formula	symmetry	system	functional	remark	result	experiment
GeCO4	C2	-	MACE-MPA-0+D3(BJ) (machine-learned potential)	without LO-TO splitting	top zone-centre optical mode 1757 cm⁻¹	-
MoSe₂ (molybdenum diselenide)	-	two-dimensional structure	PW91	-	ionization energy 5.4 eV	-
wurtzite indium phosphide	P6₃mc, no. 186	-	GGA-PBEsol	-	crystal density 4.780 g/cc; average nearest-neighbor distance ⟨dNN⟩ 2.541 Å; a 4.146 Å; c-axis lattice parameter 6.805 Å; average distance from the In site to its 4 nearest neighbors 2.543 Å	InP (P63mc): a = 4.142, c = 6.801 Å (nanostructure, X-ray diffraction); InP (cubic, F-43m): density = 4.79 g/cm³
tetradymite-type Sb2SeTe2	R-3m	+0.75% shear strain between [11-20] and [0001]	SevenNet-l3i5+D3(BJ) (machine-learned potential)	-	lowest zone-center optical phonon frequency (negative if imaginary) 42.07 cm⁻¹	-